At the r²SCAN level, the sodium oxide Na₃₂O₁₅ (Im3̄m) (non-spin-polarized) shows a volume of 14.5 Å³/atom. At the r²SCAN level, the lutetium palladium aluminum oxide Lu₁₇PdAl₆O₃₆ (P1) shows a volume of 12.3 Å³/atom. Measurements on YNi3 (R-3m) find a volume of 14.57 Å³/atom (diffraction). According to r²SCAN, PuNi3-type YNi₃ has a volume of 14.1 Å³/atom. At the r2SCAN+U level, Na₁₂Co₄TaO₄(CO₃)₄(PO₄)₃ (P1) shows a volume of 11.9 Å³/atom. At the r2SCAN+rVV10 level, Ge₄Se₃S (Pmn2₁) shows a volume of 22.3 Å³/atom. According to r2SCAN+rVV10, 2H-SnS2 (P-3m1) has a volume of 23.1 Å³/atom. At the r2SCAN+rVV10 level, Ti₄In₂CO (P3̄m1) shows a volume of 14.5 Å³/atom. At the r²SCAN level, Zr7MoO16 (P1) shows a volume of 11.3 Å³/atom. According to r2SCAN+rVV10, LiSi₂N₃ (Cmc2₁) has a volume of 9.6 Å³/atom. At the r2SCAN+rVV10 level, the indium molybdenum selenide InMo₃Se₃ (P6₃/m) shows a volume of 21.9 Å³/atom. Experimentally, MgTe (P63mc) has a volume of 33.00 Å³/atom (diffraction). According to r2SCAN+rVV10, wurtzite MgTe has a volume of 33.4 Å³/atom. At the r²SCAN level, Sc31HfAg32 (Im-3m) shows a volume of 19.9 Å³/atom.